At the r²SCAN level, NaAlSiO4 (Cc) shows a volume per atom of 13.0 Å³ per atom. Experimentally, NaAlSiO4 (P32) has a volume of 13.44 Å³/atom (300 K, diffraction).
According to r²SCAN, scheelite-type YVO4 (I41/a) has a volume per atom of 11.8 Å³ per atom. As measured, YVO4 (I41/amd) has a volume of 13.28 Å³/atom (diffraction).
According to r²SCAN, ZrCuN2 (P6_3/mmc) has a volume per atom of 13.8 Å³ per atom.
According to r2SCAN+rVV10, NbAc2O4N (Pnma) has a volume per atom of 17.2 Å³ per atom.